| compound | space group | system | experimental value | method | remark | result |
|---|---|---|---|---|---|---|
| Pt15SiB16 | Cm | - | - | r2SCAN | - | ρ_calc 14.03 g/cm³; decomposition energy (negative if stable) 94 meV atom⁻¹; atomization energy per atom 6.06 eV per atom; DOS at E_F 0.21 per eV per atom |
| NdTaO4 | C2/c | - | - | HSE06 | 4f levels left out | theoretical minimum direct band gap 5.87 eV |
| AgZnGaSe3 | I-42d | neutral Ag vacancy | - | r²SCAN+rVV10 | - | total magnetic moment difference (cell with one vacancy minus perfect cell) 0.00 μB |
| tetragonal TlInSe2 | I4/mcm | - | band gap = 1.22 eV (single crystal, 300 K, indirect) | HSE06 | - | theoretical electronic band gap 0.12 eV |
| Tb2Pd3Al9 | Cmcm | - | - | r2SCAN | 4f moments left out | magnetization M 0.00 μB per atom |
| (101)-oriented Bi2Si2O7 surface | P21/c | - | - | r2SCAN | perhaps lowered by a distortion | specific surface energy 0.74 J m⁻² |
| MgCdZn2Te4 | I-42m | - | - | r2SCAN | - | mean atomic volume 31.6 Å^3/atom |
| LiMn4N4 | I4/m | - | - | r2SCAN | - | enthalpy of formation -0.51 eV per atom |
| (11-24)-oriented FeAs surface | P63/mmc | - | - | r2SCAN | - | work function 4.67 eV |
| rock-salt PaP | - | - | - | r2SCAN | - | ρ_calc 9.82 g/cm³; decomposition energy (negative if stable) -263 meV atom⁻¹; atomization energy per atom 6.34 eV per atom; DOS at E_F 0.81 per eV per atom |
| CdI2-type SiS2 | - | interstitial N atom | - | r²SCAN+rVV10, against HSE06's band edges | - | acceptor CTL w.r.t. VBM 1.31 eV; depth of the deepest CTL from the closest band edge 0.91 eV |
| (110)-oriented NiTaO4 surface | I41md | - | - | r2SCAN | - | specific surface energy 1.10 J m⁻² |
| Mn3Al2Ge | C2/m | neutral Mn vacancy | - | r2SCAN | - | total magnetic moment difference (cell with one vacancy minus perfect cell) 3.5 μB |
| Mo8Cr | I4/mmm | - | - | r²SCAN+rVV10 | - | magnetization M 0.00 μB per atom |
| Ti2NbC3 | Pnma | - | - | r2SCAN | - | shear modulus of elasticity 211 GPa; E-modulus 506 GPa |
| Nb3Si | I-4 | - | Nb3Si (Pm-3m): volume = 18.79 Å³/atom (diffraction) | r2SCAN | - | mean atomic volume 17.0 Å^3/atom |